We ran r2SCAN on HfWN (space group P3m1) and found that its bulk modulus is 262 GPa. When Al$_3$BN$_2$P$_2$ (space group P$\bar{4}$m2) (+2.4% [001] uniaxial strain) is calculated with r2SCAN, the volume is 13.0 Å³/atom. When VNbCN (space group P3m1) is calculated with PBEsol, the density of states within about 0.2 eV of the Fermi level is 0.649 states/eV per atom, the mean Fermi velocity is 2.871 10⁵ m/s, the shear modulus (Hill average) is 176.8 GPa, the Young's modulus (Hill average) is 446.2 GPa, the elastic constant C11 is 533.4 GPa and the elastic constant C12 is 211.1 GPa. When SnLi$_8$O$_6$ (space group R$\bar{3}$) is calculated with PBE, the mean electron mass is 0.61 m_e. In experiments on unstrained Rb (Im-3m), the volume is 88.56 Å³/atom (90 K, diffraction). When bcc Rb (+1.6% equibiaxial strain in (001)) is calculated with SevenNet-0 (machine-learned potential) (remark: doubtful: the cell may not be fully relaxed), the volume is 103.5 Å³/atom. As measured, Li2Se (Fm-3m) has a formation enthalpy of -420 kJ/mol (298 K, thermochemical tables). We ran PBE on antifluorite Li$_2$Se and found that its energy of formation is -1.27 eV/atom. We ran revPBE on Zn$_2$HgS$_3$ (space group I$\bar{4}$m2) and found that its mean electron mass is 0.13 m_e. Experimentally, InGaP2 (alloy, F-43m) has an electron mass of 0.092 m_e (film, optically detected cyclotron resonance). We ran LDA on CuAu-ordered InGaP2 (space group P-4m2) (-1% biaxial strain in the (001) plane) and found that its mean electron mass is 0.09 m_e. As measured, SiC (cubic, F-43m) has a smallest direct gap of 6.0 eV (300 K). When 2H-SiC is calculated with PBE0@PBE, the calculated smallest direct gap is 5.731 eV. In the lab, unstrained CdTe (cubic, F-43m) shows a band gap of 1.44 eV (direct). When zincblende CdTe (space group F$\bar{4}$3m) (+1.5% equibiaxial strain in (001)) is calculated with B3PW91, the calculated smallest direct gap is 1.746 eV. When hexagonal TiB$_2$ is calculated with PBEsol (remark: doubtful), the Drude plasma energy (mean over directions) is 3.527 eV, the Drude plasma energy (in the basal plane) is 3.622 eV, the Drude plasma energy (along c) is 3.329 eV and the resistivity times mean free path, ρλ (along c) is 28.88 10⁻¹⁶ Ω m². We ran PBEsol on antiperovskite MgCNi$_3$ (-2.4% equibiaxial strain in (001)) and found that its resistivity times mean free path, ρλ (along c) is 10.34 10⁻¹⁶ Ω m², its energy relative to the unstrained cell is 16.05 meV/atom and its mean in-plane stress, positive in tension is -10.61 GPa. When AlB$_2$ (space group P6/mmm) is calculated with PBEsol, the resistivity times mean free path, ρλ (along c) is 6.737 10⁻¹⁶ Ω m². When unstrained ZnS (cubic, F-43m) is measured, the band gap is 3.8 eV (single crystal). When zincblende ZnS (+3% equibiaxial strain in (001)) is calculated with r2SCAN, the calculated band gap is 2.46 eV. Experiment gives unstrained BP (F-43m) a shear modulus of 136 GPa and a Young's modulus of 324 GPa. When wurtzite BP (space group P63mc) (+2% uniaxial strain along [0001]) is calculated with PBEsol, the shear modulus (Hill average) is 160.1 GPa, the Young's modulus (Hill average) is 359.1 GPa, the elastic constant C11 is 404.8 GPa, the elastic constant C12 is 58.91 GPa and the elastic constant C13 is 19.10 GPa. When AlIn$_2$N$_3$ (space group P$\bar{3}$m1) is calculated with PET-OMAD-S (machine-learned potential), the bulk modulus is 188 GPa.